| crystal | symmetry | functional | volume [Å³ per atom] | experiment |
|---|---|---|---|---|
| GaRhF6 | P-421m | r2SCAN | 12 | - |
| ScInSb2 | P3m1 | r2SCAN+rVV10 | 30 | - |
| MgMo2N4 | R-3m | r2SCAN | 10 | - |
| MgAuInS2 | C2/m | r2SCAN+rVV10 | 20 | - |
| tetragonal ZrRuO$_{4}$ | I4$_{1}$md, tetragonal | r2SCAN | 12 | - |
| orthorhombic silver orthovanadate | P2$_{1}$2$_{1}$2$_{1}$, orthorhombic | r2SCAN | 15 | Ag3VO4 (C2/c): volume 14.58 Å³/atom (100 K, diffraction) |
| trigonal K$_{16}$LiV$_{8}$Mn$_{7}$H$_{48}$ | P-3m1, trigonal | r2SCAN+rVV10 | 13 | - |
| cubic AlSiAsTe | F-43m, cubic | HSE06 | 48 | - |
| orthorhombic TiTaN$_{3}$ | Ibca, orthorhombic | r2SCANh | 11 | - |
| tetragonal La$_{3}$V$_{4}$Fe$_{3}$ | P4/nmm, tetragonal | r2SCAN | 21 | - |
| RuScAu2O6 | P2/m | r2SCAN | 12 | - |
| rhombohedral Ba$_{3}$SrO$_{3}$ | R3m, rhombohedral | r2SCAN | 25 | - |
| rhombohedral Mg$_{2}$HfSnO$_{6}$ | R3, rhombohedral | r2SCAN+U+rVV10 | 11 | - |
| tetragonal TlNiInI$_{6}$ | P4/nbm, tetragonal | r2SCAN+U | 61 | - |
| Zr2SiSe6 | P21/c | r2SCAN+rVV10 | 26 | - |
| hexagonal molybdenum tribromide | P-62m, hexagonal | r2SCAN+rVV10 | 29 | MoBr3 (Pmmn): volume 28.70 Å³/atom (298 K, diffraction) |
| monoclinic CdZnSb$_{2}$ | P2$_{1}$/m, monoclinic | r2SCAN | 30 | - |
| Be3N2 | Pnma | r2SCAN | 7 | Be3N2 (Ia-3): volume 6.75 Å³/atom (diffraction) |
| triclinic SrIn$_{2}$WTe$_{6}$ | P1, triclinic | r2SCAN | 35 | - |
| orthorhombic CuGa$_{2}$Si$_{2}$ | Cmcm, orthorhombic | r2SCAN | 17 | - |
| monoclinic NiInC | Pm, monoclinic | r2SCAN | 15 | - |
| orthorhombic Ca$_{3}$Y$_{2}$Sb$_{4}$ | Cmcm, orthorhombic | r2SCAN | 31 | - |
| orthorhombic CuIr$_{2}$O$_{5}$ | Pmma, orthorhombic | r2SCAN | 11 | - |
| tetragonal MnI$_{2}$Cl$_{8}$ | P4$_{2}$/n, tetragonal | r2SCAN+U+rVV10 | 30 | - |
| triclinic HoCoFeCl$_{7}$ | P-1, triclinic | r2SCAN+U+rVV10 | 26 | - |
| trigonal Cu$_{5}$Te$_{2}$F | P321, trigonal | r2SCAN+rVV10 | 18 | - |
| Cr2Te3 | P63/mmc | r2SCAN+rVV10 | 25 | Cr2Te3 (P-31c): volume 24.27 Å³/atom (diffraction) |
| tetragonal Sr$_{4}$SnTe$_{5}$ | I4, tetragonal | r2SCAN+rVV10 | 36 | - |
| copper metaborate CuB2O4 | - | r2SCAN+U+rVV10 | 9 | volume 8.82 Å³/atom (diffraction) |
| Sr2N2S | I41/amd | r2SCAN | 20 | - |
| monoclinic Cu$_{3}$HfO$_{5}$ | P2$_{1}$/c, monoclinic | r2SCAN | 11 | - |
| monoclinic vanadium(III) oxyfluoride | P2$_{1}$, monoclinic | r2SCAN+U | 11 | - |